Computed values

r2SCAN meta-GGA gives PtAg2 [P2/m] a lattice constant a of 7.022 Å, a lattice constant b of 2.825 Å, a lattice constant c of 9.965 Å, a density of 13.81 g/cm³, a mean distance to the nearest neighbour of 2.800 Å and a β of the conventional cell of 91.01 °. r2SCAN meta-GGA predicts that Sc5CuS8 [F-43m] has a lattice constant a of 10.58 Å. HSE06 hybrid DFT gives LiCN [Pnma] a lattice constant a of 8.593 Å, a lattice constant b of 3.685 Å, a lattice constant c of 6.797 Å, a density of 1.017 g/cm³, a mean distance to the nearest neighbour of 1.461 Å and a shortest distance between two atoms of 1.164 Å. Experiment gives it a = 8.73, b = 3.73, c = 6.52 Å (diffraction, on the paper's own axes) and a density of 1.0755 g/cm³ (orthorhombic). r2SCAN meta-GGA gives Mn4RhCo3 [I4/mmm] a lattice constant a of 4.084 Å, a lattice constant c of 11.62 Å, a density of 8.556 g/cm³, a mean distance to the nearest neighbour of 2.491 Å and a shortest distance between two atoms of 2.476 Å. r2SCAN meta-GGA gives zinc monoselenide [R3m] a lattice constant a of 4.003 Å and a lattice constant c of 39.34 Å. r2SCAN meta-GGA predicts that Sc4SnC2Se [P-6m2] has a lattice constant a of 3.443 Å and a lattice constant c of 13.56 Å. r2SCAN meta-GGA gives Ag substituting for Pd (Ag_Pd) (next to 8 Pd and 4 Ta) in TaPd7 [C2/m] (1 in 28) a lattice constant a of 5.615 Å, a lattice constant b of 5.614 Å, a lattice constant c of 8.194 Å, a mean distance from the doped site to its 12 nearest neighbours of 2.766 Å and a change in volume per atom of 0.499 %. r2SCAN meta-GGA predicts that Ge substituting for Zn (Ge_Zn) in zinc orthosilicate phase II (1 in 8) has a lattice constant a of 7.122 Å, a lattice constant c of 6.408 Å, a mean distance from the doped site to its 4 nearest neighbours of 2.152 Å and a change in volume per atom of 2.602 %. r2SCAN meta-GGA gives ScZr2Au6 [C2/m] a lattice constant a of 5.005 Å, a lattice constant b of 15.52 Å and a lattice constant c of 5.012 Å. r2SCAN meta-GGA gives N substituting for O (N_O) in AuBiOS [Cmme] (12.5% N) a lattice constant a of 5.709 Å, a lattice constant b of 5.623 Å, a lattice constant c of 9.280 Å, a mean distance from the doped site to its 4 nearest neighbours of 2.279 Å and a change in volume per atom of 0.979 %. GGA-PBEsol gives UOs2 [P63/mmc] a lattice constant a of 5.388 Å and a lattice constant c of 8.135 Å. HSE06 hybrid DFT gives Li2PbGeSe4 [I-42m] a lattice constant a of 6.848 Å, a lattice constant c of 8.128 Å, a density of 5.312 g/cm³, a mean distance to the nearest neighbour of 2.512 Å and a shortest distance between two atoms of 2.352 Å. r2SCAN meta-GGA gives NbRuNiAl [F-43m] a lattice constant a of 6.079 Å. r2SCAN meta-GGA gives Ag substituting for Mg (Ag_Mg) in MgV2O4 [Imma] (1 in 4) a lattice constant a of 5.923 Å, a lattice constant b of 5.972 Å, a lattice constant c of 8.480 Å, a mean distance from the doped site to its 6 nearest neighbours of 2.311 Å and a change in volume per atom of 2.088 %. r2SCAN meta-GGA gives Cd substituting for Al (Cd_Al) (site 2 of 2) in ordered Ga0.4Al0.6P [C2] (1 in 9) a lattice constant a of 12.30 Å, a lattice constant b of 5.469 Å, a lattice constant c of 8.697 Å, a mean distance from the doped site to its 4 nearest neighbours of 2.523 Å and a change in volume per atom of 1.367 %. r2SCAN meta-GGA gives FeRh2Sn [I4/mmm] a lattice constant a of 4.134 Å, a lattice constant c of 6.993 Å, a density of 10.57 g/cm³, a mean distance to the nearest neighbour of 2.707 Å and a shortest distance between two atoms of 2.707 Å. Experiment gives it a = 4.15, c = 6.912 Å (tetragonally distorted Heusler, 293 K). r2SCAN meta-GGA gives W substituting for Pd (W_Pd) in Pd2B [Pnnm] (1 in 16) a lattice constant a of 4.752 Å, a lattice constant b of 5.097 Å, a lattice constant c of 3.160 Å, a mean distance from the doped site to its 3 nearest neighbours of 2.146 Å and a change in volume per atom of 0.515 %. r2SCAN meta-GGA predicts that RhAl8 [I4/mmm] has a lattice constant a of 8.383 Å, a lattice constant c of 3.913 Å, a density of 3.850 g/cm³, a mean distance to the nearest neighbour of 2.715 Å and a shortest distance between two atoms of 2.691 Å. r2SCAN meta-GGA predicts that Cs2NbCl4I2 [I4/mmm] has a lattice constant a of 7.870 Å, a lattice constant c of 10.43 Å, a density of 3.880 g/cm³, a mean distance to the nearest neighbour of 2.820 Å and a shortest distance between two atoms of 2.417 Å. r2SCAN meta-GGA gives KCuTe [P-6m2] a lattice constant a of 4.430 Å and a lattice constant c of 5.088 Å. r2SCAN meta-GGA predicts that Pd12CuSn3 [P4/mmm] has a lattice constant a of 3.990 Å and a lattice constant c of 15.64 Å. r2SCAN meta-GGA gives Ti substituting for Mo (Ti_Mo) in Cr3Si-type Mo3Al (1 in 24) a lattice constant a of 4.948 Å, a mean distance from the doped site to its 14 nearest neighbours of 2.876 Å and a change in volume per atom of 0.157 %. r2SCAN meta-GGA predicts that Fe substituting for Ni (Fe_Ni) in MgNi2P2 [I4/mmm] (1 in 10) has a lattice constant a of 3.814 Å, a lattice constant c of 8.980 Å, a mean distance from the doped site to its 4 nearest neighbours of 2.189 Å and a change in volume per atom of -0.336 %. HSE06 hybrid DFT predicts that Cu substituting for Te (Cu_Te) (4-fold site) in digallium pentatelluride [I4/m] (1 in 20) has a lattice constant a of 8.072 Å, a lattice constant c of 6.909 Å, a mean distance from the doped site to its 4 nearest neighbours of 2.722 Å and a change in volume per atom of -1.408 %. r2SCAN meta-GGA predicts that P substituting for Sb (P_Sb) (next to 4 Al) in In2Al3As3Sb2 [Imm2] (1 in 10) has a lattice constant a of 4.241 Å, a lattice constant b of 4.242 Å, a lattice constant c of 30.11 Å, a mean distance from the doped site to its 4 nearest neighbours of 2.424 Å and a change in volume per atom of -1.447 %. r2SCAN meta-GGA gives a substitutional B impurity at the Zn site (4-fold site) in Zn2TiO4 (zinc orthotitanate) [P4_322] (1 in every 8 substituted) a lattice constant a of 5.892 Å, a lattice constant c of 8.303 Å, a mean distance from the doped site to its 4 nearest neighbours of 1.536 Å and a change in volume per atom of -4.446 %. GGA-PBEsol gives CsRbAgSb [P21/m] a lattice constant a of 6.690 Å, a lattice constant b of 6.527 Å and a lattice constant c of 7.317 Å. r2SCAN+rVV10 gives As substituting for Sn (As_Sn) in tin oxalate [C2/c] (1 in 6) a lattice constant a of 10.23 Å, a lattice constant b of 5.406 Å, a lattice constant c of 8.188 Å, a mean distance from the doped site to its 4 nearest neighbours of 1.967 Å and a change in volume per atom of -0.966 %. HSE06+D3 predicts that In3Al3S2Te4 [Cm] has a lattice constant a of 19.04 Å, a lattice constant b of 3.978 Å, a lattice constant c of 10.44 Å, a density of 4.391 g/cm³, a mean distance to the nearest neighbour of 2.572 Å and a β of the conventional cell of 107.0 °. r2SCAN meta-GGA predicts that Tl substituting for In in Zr2InSn [P4/mmm] (1 in 8) has a lattice constant a of 4.496 Å, a lattice constant c of 4.374 Å, a mean distance from the doped site to its 12 nearest neighbours of 3.162 Å and a change in volume per atom of 0.246 %. r2SCAN meta-GGA predicts that P substituting for Se (P_Se) (4-fold site) in BaYCuSe3 [Cmcm] (1 in 18) has a lattice constant a of 4.169 Å, a lattice constant b of 14.04 Å, a lattice constant c of 10.61 Å, a mean distance from the doped site to its 4 nearest neighbours of 2.507 Å and a change in volume per atom of -0.327 %. r2SCAN meta-GGA predicts that Fe substituting for Ni (Fe_Ni) in nickel cobalt sulphide [I41/amd] (1 in 4) has a lattice constant a of 6.574 Å, a lattice constant c of 9.280 Å, a mean distance from the doped site to its 4 nearest neighbours of 2.120 Å and a change in volume per atom of -0.093 %.